Simulation summary

Task: estimate the r2SCAN result for the zinc manganese selenide ZnMnSe$_{2}$ (space group I$\bar{4}$2d).
Answer: formation energy -0.89 eV per atom

Task: estimate the r2SCAN result for Sr2CrRuO6 (space group Cmc21).
Answer: formation energy -2.40 eV per atom

Q: What does r2SCAN give for Nd$_{2}$Co$_{3}$Ga intermetallic (space group R$\bar{3}$m) (remark: 4f moments left out)?
A: The magnetic moment is 0.67 μB per atom.

Q: What does r2SCAN+rVV10 give for the rubidium protactinium titanium telluride Rb$_{2}$PaTiTe$_{6}$ (space group Fm$\bar{3}$m)?
A: The volume is 36.2 Å³ per atom.

Task: estimate the r2SCAN result for the magnesium molybdenum oxide Mg$_{2}$MoO$_{4}$ (space group Fd$\bar{3}$m).
Answer: bulk modulus 163 GPa

Task: estimate the r2SCAN+rVV10 result for Bi2GeSe5 (space group P21/c).
Answer: density 6.18 g/cm³, energy above competing phases 8 meV/atom and cohesive energy 3.21 eV/atom

Q: What does r2SCAN give for the scandium zinc germanide ScZn$_{2}$Ge$_{3}$ (space group R$\bar{3}$m)?
A: The formation energy is -0.30 eV per atom.

Task: estimate the r2SCAN result for BaSr$_{3}$Fe$_{6}$O$_{12}$Te$_{2}$ (space group C2/m).
Answer: magnetic moment 0.00 μB per atom

Task: estimate the PBEsol+DMFT at 600 K with a fixed double counting result for Fe$_{3}$Ag intermetallic (space group Pm$\bar{3}$m).
Answer: magnetic ions' share of the states at the poorer edge of the gap by DMFT, taken as 0 if there is no gap or a wide band sets it 0.00 % and mean lasting moment of the Fe atoms by DMFT 2.30 μB

As measured, TeO3 (R-3c) has a volume of 11.27 Å³/atom (diffraction).
Q: What does r2SCAN give for TeO$_{3}$ (space group C2/c) (treated as non-magnetic)?
A: The volume is 13.8 Å³ per atom.

Task: estimate the r2SCAN+rVV10 result for TaBF8 (space group C2/m).
Answer: density 4.29 g/cm³, energy above competing phases 12 meV/atom and cohesive energy 5.46 eV/atom

Task: estimate the r2SCAN+rVV10 result for ordered Cs$_{4}$Te$_{0.5}$S$_{0.5}$ (space group Fm$\bar{3}$m).
Answer: formation energy -0.62 eV per atom

Task: estimate the r2SCAN+U+rVV10 result for MnInO(AsO$_{4}$) (space group C2/c).
Answer: magnetic moment 0.00 μB per atom

Task: estimate the r2SCAN result for HfFeCu$_{2}$ intermetallic (space group P$\bar{4}$m2).
Answer: volume 13.8 Å³ per atom

Task: estimate the r2SCAN result for Be$_{4}$BP (space group Pnma).
Answer: shear modulus 105 GPa and Young's modulus 244 GPa

Q: What does r2SCAN+rVV10 give for Mo(NH$_{3}$)F$_{6}$ (space group Cm)?
A: The formation energy is -1.92 eV per atom.